Simulation summary

At the r2SCAN, Reuss's bound at 300 K level, MgZnAlO₂(BO₃) (Pbam) shows a Reuss bulk modulus at 300 K by r2SCAN of 175.2 GPa.
According to hybrid DFT (HSE06), Sr₄SnSe₂S₃ (Imm2) has a calculated least direct gap of 1.33 eV and a calculated band gap with spin-orbit coupling of 1.30 eV.
According to r2SCAN+rVV10, Ni₂Co₂Se₅ (P6₃/mmc) has a largest atomic moment of 1.00 μB, a magnetisation of 0.00 T, a size of the spin polarisation at Fermi level of 0.00 % and a lead of parallel spins over the best other order of -107 meV per magnetic atom.
At the DFT (r2SCAN) level, W₄CoSi₂ (Cmmm) shows a shear modulus of 144 GPa and a Young's modulus of 372 GPa.
According to DFT (r2SCAN), LaBiO₂Se (I4₁/amd) has a shear modulus of 28 GPa and a Young's modulus of 76 GPa.
According to r2SCAN+rVV10, TlBi₁₅O₈F₃₂ (P1) has a density of 8.88 g/cm³, an energy above competing phases of 10 meV/atom and a cohesive energy of 4.00 eV/atom.
According to DFT (r2SCAN), TiNbN₂ (P6₃/mmc) (remark: the magnetic order is undecided) has a magnetic moment of 0.1 μB/atom.
At the r2SCAN+U level, Mg₁₅V₂O₁₈ (C2/m) shows a shear modulus of 121 GPa and a Young's modulus of 291 GPa.
According to DFT (r2SCAN), the (1 1 2) surface plane of ReCoB (Pnma) has an adsorption energy of whole H2O in r2SCAN of -0.90 eV.
At the DFT (r2SCAN) level, the (1 3 0) surface plane of Nb₅S₄ (I4/m) shows a work function of 3.8 eV.
According to DFT (r2SCAN), manganese aluminum (P-1) has a magnetic moment of 0.0 μB/atom.
At the hybrid DFT (HSE06) level, CaCdO2 (I41/amd) shows a calculated least direct gap of 3.52 eV, a calculated band gap with spin-orbit coupling of 2.52 eV, a density of 5.74 g/cm³ and an energy above competing phases of -2 meV/atom. Measurements on Cd0.5Ca0.5O (alloy, Fm-3m) find an optical gap of 2.83 eV.
At the DFT (r2SCAN) level, KCa2Ta3O10 (P21/c) shows a magnetic moment of 0.0 μB/atom.
At the DFT (r2SCAN) level, Zr₂₈WAl₁₃C₁₄ (P-6) shows a formation energy of -0.7 eV/atom.
At the DFT (r2SCAN) level, CaAl₂ThO₆ (Pmn2₁) shows a volume of 10 Å³/atom.
At the hybrid DFT (HSE06) level, CuZnSc₂GaO₆ (P2₁/m) shows a calculated band gap of 3.0 eV.